formula & space group & system & experiment & functional & result \\
\hline
fluorite-type SiO$_2$ & Fm-3m & - & SiO2 (P42/mnm): optical gap 8.75 eV (single crystal, 290 K, optical absorption threshold) & ωB97X & calculated smallest direct gap 8.992 eV \\
ZrPt$_2$S$_6$ & C2/m & -1% uniaxial strain along [010] & - & vdW-DF-cx & calculated smallest direct gap 1.037 eV \\
InGa4P3Sb2 & Imm2 & - & - & PBEsol0 & calculated smallest direct gap 1.323 eV \\
LiAs$_3$O$_8$ & C2/m & +3% biaxial strain in the (001) plane, other dimensions held & - & DD-r²SCANH & calculated smallest direct gap 3.886 eV \\
C$_8$H$_{20}$Cu$_2$I$_2$N$_4$S$_4$ & P-1 & -0.75% biaxial strain in the (010) plane & - & rVV10 & calculated smallest direct gap 1.944 eV \\
In$_2$AlN$_3$ & P3m1 & +1.5% uniaxial strain along [0001] & - & LAK & calculated smallest direct gap 0.816 eV \\
Te2I & C2/m & +6.75% shear strain between [001] and [010] & - & HSE06+D3 & calculated smallest direct gap 1.375 eV; energy relative to the unstrained cell 5.488 meV/atom; shear stress 0.631 GPa \\
SnZnSSe & P63mc & - & - & r2SCAN & calculated smallest direct gap 1.267 eV \\
Ca$_4$P$_2$ClI & R-3m & - & - & LDA (VWN) & calculated smallest direct gap 1.742 eV \\
In$_7$P$_3$As$_3$Sb & Imm2 & +1.12% shear strain between [100] and [001] & - & HSE06 & calculated smallest direct gap 0.512 eV \\
ordered WS$_{0.75}$Se$_{1.25}$ & Pm & +1.6% biaxial strain in the (001) plane & - & HSE06@PBE & calculated smallest direct gap 1.690 eV \\
NaH$_6$PO$_6$ & P2$_1$2$_1$2$_1$ & at 2.5 GPa & - & r²SCAN+D3(BJ)-ATM & calculated smallest direct gap 6.342 eV \\
Mg$_3$SnSi$_2$O$_8$ & C2/m & - & - & evGW0@PBEsol & calculated smallest direct gap 4.330 eV \\
Pb3SnMgTe5 & R3m & - & - & HSE06 & calculated smallest direct gap 0.986 eV \\
PtC$_2$O$_4$ & P2$_1$/c & - & - & CAM-B3LYP & calculated smallest direct gap 5.924 eV; median energy of the optical transitions 12.94 eV \\
InBAl$_2$N$_4$ & P3m1 & - & - & evGW0@r²SCAN & calculated smallest direct gap 2.422 eV \\